At the rVV10 level, S3 Se1 Sn1 Ta1 (space group P3m1, #156) shows a volume of 22.6 Å³ per atom.
According to r²SCAN+D3(BJ), C7 Si4 Ti3 (space group R3m, #160) (+1% (10-10) biaxial strain) has a volume of 11.5 Å³ per atom.
At the rigid-ion Morse (force field) level, Mg1 O2 Zn1 (space group R3m, #160) shows a volume of 11.9 Å³ per atom.
At the hybrid DFT (HSE06) level, Mg2 S1 Te1 (space group P3m1, #156) (+0.75% (0001) biaxial strain) shows a volume of 28.0 Å³ per atom.
At the hybrid DFT (HSE06) level, Au3 Hg2 In3 Te8 (space group P-4, #81) shows a volume of 33.8 Å³ per atom.
At the vdW-DF2 level, Ba3 Hf1 O9 Ti1 Zr1 (space group P3m1, #156) (-1% (0001) biaxial strain) shows a volume of 14.7 Å³ per atom.
According to DFT (r2SCAN), Hg1 S1 Se1 Zn1 (space group Cc, #9) (-2.4% strain applied along the [010] axis) has a volume of 23.9 Å³ per atom.
At the HSE12 level, rock-salt lead monoselenide shows a volume of 29.3 Å³ per atom. In experiments on it, the volume is 28.71 Å³/atom (diffraction).
At the LAK level, BeOsGe (space group I4mm) shows a volume of 12.3 Å³ per atom.
At the vdW-DF3-opt1 level, Ag1 Cu2 W1 (space group P4/mmm, #123) shows a volume of 13.9 Å³ per atom.
At the DFT (PBEsol) level, gamma′-Fe4N (space group Pm-3m) shows a volume of 10.0 Å³ per atom. As measured, Fe4N (P-43m) has a volume of 10.89 Å³/atom (diffraction).
At the DFT (LDA) level, Lu1 O6 Sc3 (space group R-3, #148) shows a volume of 12.3 Å³ per atom.
At the HISS level, Au3Cu5 (space group Cmmm) shows a volume of 14.1 Å³ per atom.
At the r²SCAN+SOC level, Hg1 Pb2 S1 Se2 (space group P3m1, #156) shows a volume of 34.3 Å³ per atom.
According to DFT (r2SCAN), N4 Si1 Sn1 Zn2 (space group I-4, #82) (+2% (001) biaxial strain) has a volume of 11.9 Å³ per atom.
According to AM05, Cd1 Mg4 Se1 Te4 (space group I4/mmm, #139) (under 4 GPa) has a volume of 23.9 Å³ per atom.
According to DFT (r2SCAN), Ag2 Ge1 S3 (space group Cc, #9) has a volume of 22.2 Å³ per atom. In experiments on Ag2 Ge1 S3 (Cmc21), the volume is 22.06 Å³/atom (diffraction).
According to DFT (PBEsol), VFe2Ni (space group R-3m) has a volume of 11.1 Å³ per atom.
According to vdW-DF3-opt2, Ag2ScBO4 (space group I-4) has a volume of 12.1 Å³ per atom.
At the SevenNet-l3i5 (machine-learned potential) level, Ag2 Cu1 S4 Si1 (space group I-4, #82) shows a volume of 20.5 Å³ per atom.
At the DFT (PBEsol) level, Zr4V4SnGe3 (space group I4mm) shows a volume of 17.1 Å³ per atom.
At the WC level, Ca1 O2 Sn1 (space group Pmmn, #59) shows a volume of 18.1 Å³ per atom.
According to SCAN, Al3 Cu2 (space group P-3m1, #164) has a volume of 14.3 Å³ per atom.
According to revTPSS, Au5 Hf1 (space group P-62m, #189) has a volume of 17.4 Å³ per atom.
According to DFT (r2SCAN), Mo5Al (space group Cmmm) has a volume of 15.4 Å³ per atom.
At the DFT (PBEsol) level, C3 Si2 (space group I4₁/amd, #141) shows a volume of 9.2 Å³ per atom.
According to DFT (r2SCAN), Ru1 Ti5 (space group Cmmm, #65) has a volume of 16.2 Å³ per atom.
At the DFT (r2SCAN) level, tetragonal yttrium orthoniobate (space group I4₁/a, #88) (+2.4% (001) biaxial strain) shows a volume of 12.8 Å³ per atom. When unstrained YNbO4 (C2/c) is measured, the volume is 12.22 Å³/atom (diffraction).
At the DFT (LDA) level, Zn3S2Se (space group Imm2) shows a volume of 19.4 Å³ per atom.
According to optPBE-vdW, C3 Ge2 (space group R3m, #160) has a volume of 11.2 Å³ per atom.
According to DFT (PBEsol), Cu1 Rh2 Ta1 (space group P4/mmm, #123) has a volume of 13.8 Å³ per atom.
At the DFT (r2SCAN) level, InGaB2N4 (space group I-42m) shows a volume of 9.2 Å³ per atom.